Calculated properties

Mg<sub>3</sub>ZnO<sub>4</sub> [R-3m, no. 166] (uniaxial strain ε = +0.8% along [1-100]) was studied in r2SCAN, where its V/N equals 9 Å^3/atom.
Within GAM, In<sub>5</sub>AlP<sub>4</sub>Sb<sub>2</sub> [P3m1, no. 156] (uniaxial strain ε = -1.5% along [1-100]) is found to have a V/N of 29 Å^3/atom.
GaAl<sub>3</sub>P<sub>2</sub>Bi<sub>2</sub> [R3m, no. 160] was studied in SevenNet-0 (machine-learned potential), where its V/N equals 26 Å^3/atom.
Within GFN1-xTB (tight binding), W<sub>3</sub>MoSe<sub>8</sub> [P-6m2, no. 187] (-2.4% (0001) biaxial strain) (remark: doubtful: it relaxed to a cell whose proportions differ from the given one's by over 8%) is found to have a V/N of 18 Å^3/atom.
Cd3Zn3S2Te4 [Cm] (+1% biaxial strain in the (001) plane) was studied in HSE06, where its V/N equals 29 Å^3/atom.
Ca2HgGe [I4/mmm] was studied in SCAN, where its V/N equals 25 Å^3/atom.
Within PBEsol, CuInAl<sub>3</sub>GaO<sub>8</sub> [R3m, no. 160] is found to have a V/N of 10 Å^3/atom.
Within SevenNet-l3i5 (machine-learned potential), PdC<sub>2</sub> [Pa-3, no. 205] is found to have a V/N of 11 Å^3/atom.
Within r2SCAN, Lu<sub>2</sub>Zn<sub>2</sub>AsSbO<sub>2</sub> [P4mm, no. 99] is found to have a V/N of 18 Å^3/atom.
Within r2SCAN, In<sub>2</sub>Ga<sub>4</sub>PBi<sub>5</sub> [P3m1, no. 156] is found to have a V/N of 32 Å^3/atom.
Ti8NbVCo2 [I4/mmm] was studied in PBEsol, where its V/N equals 15 Å^3/atom.
La8AgAuAl2 [I4/mmm] was studied in PBEsol, where its V/N equals 28 Å^3/atom.
GaAlBP3 [P3m1] was studied in PET-MAD-S 1.6 (machine-learned potential), where its V/N equals 17 Å^3/atom.
AuInTe<sub>2</sub> [R3m, no. 160] was studied in MACE-MPA-0 (machine-learned potential), where its V/N equals 36 Å^3/atom.
Within HSEsol, Ta<sub>2</sub>VRu<sub>3</sub>Co<sub>3</sub>Pt<sub>3</sub> [P-1, no. 2] is found to have a V/N of 13 Å^3/atom.
Within HSEsol+SOC, InAuNiSn [P3m1, no. 156] (-0.75% (11-20) biaxial strain) is found to have a V/N of 19 Å^3/atom.
Within PBEsol, silver indium ditelluride [I-42d, no. 122] (uniaxial strain ε = +1.5% along [110]) is found to have a V/N of 33 Å^3/atom. Experimentally, unstrained AgInTe2 (I-42d) has a volume of 33.02 Å³/atom (diffraction).
Within HISS+SOC, BaSr<sub>2</sub>Cd<sub>2</sub>O<sub>5</sub> [C2/m, no. 12] is found to have a V/N of 16 Å^3/atom.
Within PET-OMat-S (machine-learned potential), TiCu<sub>2</sub>Pd [P4/mmm, no. 123] is found to have a V/N of 14 Å^3/atom.
SrHfCu4Al2 [P-6m2] was studied in rVV10, where its V/N equals 18 Å^3/atom.
KRbAg<sub>2</sub>O<sub>4</sub> [Amm2, no. 38] (pressure: 10 GPa) was studied in PBEsol, where its V/N equals 15 Å^3/atom.
Within rVV10, Pt<sub>5</sub>S<sub>3</sub>Se<sub>5</sub>Te<sub>2</sub> [P3m1, no. 156] is found to have a V/N of 22 Å^3/atom.
rhombohedral KNbO3 [R3m] was studied in HSE12, where its V/N equals 13 Å^3/atom. Measurements on KNbO3 (P4mm) find a volume of 12.98 Å³/atom (diffraction).
Within r2SCAN+rVV10, Tl<sub>2</sub>MnSnS<sub>4</sub> [I-42m, no. 121] is found to have a V/N of 25 Å^3/atom.